First-principles data

HSE06 run on cubic nickelous oxide [Fm-3m, No. 225] finished: highest Γ-point phonon frequency without LO–TO splitting (HSE06) = 382 cm-1, HSE06 integrated intensity of the strongest infrared band = 1120 km/mol per formula unit, ΣI_IR/V (all modes, HSE06) = 61.56 km/mol per Å³, relative contribution of the most intense peak to the total infrared intensity at the HSE06 level = 100 %, strongest IR-active phonon frequency from the HSE06 hybrid functional = 382 cm-1 [expt.: highest zone-centre phonon 399 cm⁻¹ (at room temperature, by infrared reflectivity, on a single crystal)]
HSE06 run on triclinic Li2NiTi4O4(PO4)4 [P-1, No. 2] finished: highest Γ-point phonon frequency without LO–TO splitting (HSE06) = 1160 cm-1, Raman scattering efficiency of the strongest peak above 50 cm⁻¹ (HSE06) = 601.3 10⁻⁹ per cm and steradian, HSE06 Raman efficiency summed over all non-longitudinal modes above 50 cm⁻¹ = 1290.8 10⁻⁹ per cm and steradian, HSE06 area fraction of the strongest peak in the Raman spectrum = 47 %, frequency of the highest-intensity Raman-active mode at the HSE06 level = 741 cm-1
HSE06 run on rhombohedral Ag3Se4Cl [R3m, No. 160] finished: highest Γ-point phonon frequency without LO–TO splitting (HSE06) = 265 cm-1, Raman scattering efficiency of the strongest peak above 50 cm⁻¹ (HSE06) = 1849.4 10⁻⁹ per cm and steradian, HSE06 Raman efficiency summed over all non-longitudinal modes above 50 cm⁻¹ = 9191.8 10⁻⁹ per cm and steradian, HSE06 area fraction of the strongest peak in the Raman spectrum = 20 %
HSE06 run on perovskite gadolinium orthochromite finished: highest Γ-point phonon frequency without LO–TO splitting (HSE06) = 720 cm-1, HSE06 integrated intensity of the strongest infrared band = 742 km/mol per formula unit, ΣI_IR/V (all modes, HSE06) = 80.64 km/mol per Å³, relative contribution of the most intense peak to the total infrared intensity at the HSE06 level = 17 %
HSE06 run on rhombohedral AgMgF3 [R-3c, No. 167] finished: highest Γ-point phonon frequency without LO–TO splitting (HSE06) = 492 cm-1, HSE06 integrated intensity of the strongest infrared band = 403 km/mol per formula unit, ΣI_IR/V (all modes, HSE06) = 19.73 km/mol per Å³, relative contribution of the most intense peak to the total infrared intensity at the HSE06 level = 33 %, strongest IR-active phonon frequency from the HSE06 hybrid functional = 281 cm-1
HSE06+D3 run on rhombohedral Bi3InSe6 [R3m, No. 160] finished: highest Γ-point phonon frequency without LO–TO splitting (HSE06) = 199 cm-1, relative contribution of the most intense peak to the total infrared intensity at the HSE06 level = 40 %, HSE06 integrated intensity of the strongest infrared band = 1856 km/mol per formula unit, ΣI_IR/V (all modes, HSE06) = 17.68 km/mol per Å³
HSE06 run on tetragonal AgCuZnGeTe4 [I-4, No. 82] finished: highest Γ-point phonon frequency without LO–TO splitting (HSE06) = 231 cm-1, HSE06 integrated intensity of the strongest infrared band = 233 km/mol per formula unit, ΣI_IR/V (all modes, HSE06) = 3.56 km/mol per Å³, relative contribution of the most intense peak to the total infrared intensity at the HSE06 level = 28 %
HSE06 run on tetragonal CuZn2InSe4 [I-42m, No. 121] finished: highest Γ-point phonon frequency without LO–TO splitting (HSE06) = 219 cm-1, dS/dΩ of the strongest Raman line within 150–450 cm⁻¹ (HSE06) = 2002.4 10⁻⁹ per cm and steradian, total Raman scattering efficiency in the 150–450 cm⁻¹ range (HSE06, LO modes excluded) = 3739.2 10⁻⁹ per cm and steradian, HSE06 peak area of the strongest Raman mode in the 150–450 cm⁻¹ region, normalized to the area of the entire spectrum = 50 %, position of the strongest Raman peak between 150 and 450 cm⁻¹ (HSE06) = 171 cm-1